Simulation summary

Q: What does HSE06 give for CePd₂Al₃In₅ (Cm, #8) (biaxially strained by +3% in the (100) plane, cell otherwise fixed)?
A: The computed energy band gap is 0.00 eV.

Q: What does OFR2 give for CoAg₂Ni₆Cu₆ (Fmm2, #42) (under an applied pressure of 6 GPa)?
A: The computed energy band gap is 0.00 eV.

Q: What does LDA give for Mn2NiO8 (P-3) (spins up-up-down) (remark: doubtful: the cell may not be fully relaxed)?
A: The computed energy band gap is 0.15 eV.

Task: estimate the rVV10 result for CuF₂ (Cmce, #64) (remark: not the ground state; doubtful: the gap is so narrow that the bands may be crossed or inverted).
Answer: computed energy band gap 0.10 eV

Q: What does HSEsol give for ZnGaSnBi₃ (Imm2, #44) (shear strain of +6.75% between the [001] and [100] directions)?
A: The computed energy band gap is 0.00 eV.

Task: estimate the HSE06 result for Ga2Al8P4Sb5As (C2) (+2% biaxial strain in the (001) plane, other dimensions held).
Answer: computed energy band gap 1.32 eV

Task: estimate the LDA result for Ga₄AlN₂As₃ (R3m, #160) (under biaxial strain of +1% in the (0001) plane).
Answer: computed energy band gap 0.00 eV

Task: estimate the RS-DDH result for Ca₅N₂SeS (Cm, #8).
Answer: computed energy band gap 2.42 eV

Q: What does HSE06 give for TiPdSi (Pnma, #62)?
A: The computed energy band gap is 0.00 eV.

Q: What does r2SCAN give for ZrTe₃Se (Ama2, #40)?
A: The computed energy band gap is 0.00 eV.

Task: estimate the HISS result for C₄H₄N₈ (P2₁/c, #14).
Answer: computed energy band gap 3.87 eV

Q: What does PBEsol+DMFT give for IrRu₄Ag (P3m1, #156)?
A: The computed energy band gap is 0.00 eV.

Task: estimate the HSE06 result for Pt3Cu2 (R-3m) (at 20 GPa).
Answer: computed energy band gap 0.00 eV

Q: What does r2SCAN give for GaCoF₆ (R3̄, #148) (uniaxial [0001] strain of -0.75%) (remark: doubtful: the run may have ended in a false, metastable or unconverged electronic or spin state)?
A: The computed energy band gap is 0.00 eV.

Task: estimate the r2SCAN result for NbW (Amm2, #38) (uniaxial [001] strain of +0.8%).
Answer: computed energy band gap 0.00 eV

Task: estimate the GW (G₀W₀@HSE06) result for Ga₂TeSe (Ima2, #46) (under biaxial strain of -1.5% in the (001) plane).
Answer: computed energy band gap 0.64 eV
Measurements on GaTe0.5Se0.5 (alloy, monoclinic, C2/m) find a band gap of 1.8 eV (nanostructure, photoluminescence).

Task: estimate the rVV10 result for Ni7Ge (P-6m2) (+1.2% biaxial strain in the (0001) plane).
Answer: computed energy band gap 0.00 eV

Q: What does DSH give for ZnAl₄Sb₄S (R3m, #160) (at the lattice parameters of ZnAl₄As₄S)?
A: The computed energy band gap is 0.95 eV.

Task: estimate the HSE06+D3 result for PNO₂F₆ (C2/m, #12) (under an applied pressure of 1 GPa).
Answer: computed energy band gap 5.84 eV

Q: What does HSE06+D3(BJ) give for HfTi₂S₆ (C2/m, #12)?
A: The computed energy band gap is 0.98 eV.

Q: What does GW (G₀W₀@r²SCAN) give for Rb2CdGeSe4 (I-4) (+4.5% shear strain between [100] and [001])?
A: The computed energy band gap is 2.99 eV.

Q: What does r²SCAN+D4 give for C5H10N2Te2 (C2/c) (at 2 GPa) (remark: doubtful: the cell isn't fully relaxed)?
A: The computed energy band gap is 1.41 eV.

Q: What does HSE12s give for Pt₂Cu₃Al₅ (P4/mmm, #123)?
A: The computed energy band gap is 0.00 eV.

Q: What does PBE0 give for LiRhSe2 (P-3m1) (at 4 GPa)?
A: The computed energy band gap is 1.96 eV.

Q: What does SOGGA give for C₄H₈N₁₀O₈ (P1̄, #2) (under an applied pressure of 2 GPa)?
A: The computed energy band gap is 2.58 eV.

Q: What does OFR2 give for SnZn₄Se₅ (I4/mmm, #139) (under an applied pressure of 10 GPa)?
A: The computed energy band gap is 0.00 eV.

Q: What does SCAN+rVV10 give for Ti4TaAl5 (P4/mmm) (+0.8% biaxial strain in the (001) plane)?
A: The computed energy band gap is 0.00 eV.

Q: What does HSE06 give for Zr6GeSb (Pm-3)?
A: The computed energy band gap is 0.00 eV.

Q: What does PBEsol give for Am₂O₂BrCl (P4mm, #99) (under biaxial strain of +2% in the (100) plane) (remark: doubtful)?
A: The computed energy band gap is 0.00 eV.

Task: estimate the PBEsol+DMFT result for Pt₇Ni₅ (Pmm2, #25) (under biaxial strain of +1% in the (010) plane).
Answer: computed energy band gap 0.00 eV

Task: estimate the r²SCAN+rVV10 result for PbGe₃SSe₃ (Cm, #8) (uniaxial [010] strain of -2.25%).
Answer: computed energy band gap 0.35 eV

Task: estimate the HSE06 result for PdNi₃Ge₂ (P4mm, #99).
Answer: computed energy band gap 0.00 eV